DFT results

Hf4CN3 (space group No. 139) was studied in revTPSS, where its near-Fermi-level density of states (DOS, window half-width ≈ 0.4 eV) equals 0.247 states/eV per atom.

Within PET-OMAD-S (machine-learned potential), the (11-20) surface of Ge2SbAuTe5 (space group P3m1) (6.3 Å film) is found to have a surface energy of 0.43 J/m2.

Au (space group Fm-3m) was studied in PBE, where its near-Fermi-level density of states (DOS, window half-width ≈ 0.2 eV) equals 0.283 states/eV per atom and its Fermi velocity averaged over the Fermi surface equals 13.46 10⁵ m/s.

Within PBE, In3PAs2 (space group No. 156) is found to have a cell parameter a of 4.313 angstrom, a lattice parameter c of 10.57 angstrom, a mass per unit volume of 5.124 g/cm3, a mean nearest-neighbor separation of 2.624 angstrom and a separation of the closest pair of atoms of 2.580 angstrom.

Within PET-OMAD-S (machine-learned potential), a substitutional vanadium impurity at the Hf site in HfZr2CN2 (space group No. 156) (1 in 4) is found to have a substitution energy of 1.99 eV.

NaLiCu2Se2 (space group No. 99) was studied in optB88-vdW, where its shear modulus (VRH average) equals 18.95 GPa, its polycrystalline Young's modulus (Hill) equals 49.82 GPa, its elastic stiffness constant C11 equals 93.18 GPa and its elastic stiffness constant C12 equals 11.99 GPa.

A neutral Y vacancy (site 1 of 2) in SmY (space group P-6m2) (32-atom cell) was studied in PBEsol, where its cell spin magnetic moment equals 0.432 μB and its maximum local spin moment equals 6.044 μB.

A 2D form of Hf4PtS8Se2 (space group No. 8) (1 layer) was studied in PBE+D3(BJ), where its ΔE_f equals -1.24 eV atom⁻¹.

The (110) surface of stishovite (SiO2) (space group P42/mnm) (8.8 Å film) was studied in LDA, where its mean nearest-neighbor separation equals 1.726 angstrom, its film thickness measured between the outermost atomic centers equals 8.210 angstrom and its separation of the closest pair of atoms equals 1.668 angstrom.

V_W^0 in δ-WN (36-atom cell, W-rich) was studied in PBEsol, where its E_form equals -2.66 eV.

Experimentally, WSSe (alloy, P63/mmc) has an optical gap of 1.77 eV (1 layer, micro-photoluminescence peak). A 2D form of 2H-WSSe (1 layer) was studied in HSE06, where its calculated direct gap E_g,dir equals 2.204 eV.

As measured, the (100) surface of Ga2O3 (C2/m) has an electron affinity of 4 eV (single crystal, (100) face, photoemission spectroscopy). Within LDA, the (100) surface of β-Ga2O3 (space group C2/m) (6.0 Å film) is found to have an E_vac − E_CBM of 5.13 eV.

Within PBE, the (0001) surface of Sc2O3 (space group P-3m1) (5.6 Å film) is found to have an ionization energy of 7.04 eV.

Na3LiF4 (space group Pm-3m) was studied in PBEsol, where its mass per unit volume equals 2.740 g/cm3, its mean nearest-neighbor separation equals 2.258 angstrom, its average distance from Li to its 6 nearest neighbors equals 2.258 angstrom and its average distance from Na to its 6 nearest neighbors equals 2.258 angstrom.

TiPtSi2 (space group No. 31) was studied in PBEsol, where its ΔE_f equals -0.63 eV atom⁻¹.

Sr2CaReS6 (space group No. 87) was studied in PBE (remark: doubtful: the average over energy may be far from the value at the Fermi level itself, and can even change the other way), where its near-Fermi-level density of states (DOS, window half-width ≈ 0.4 eV) equals 0.534 states/eV per atom.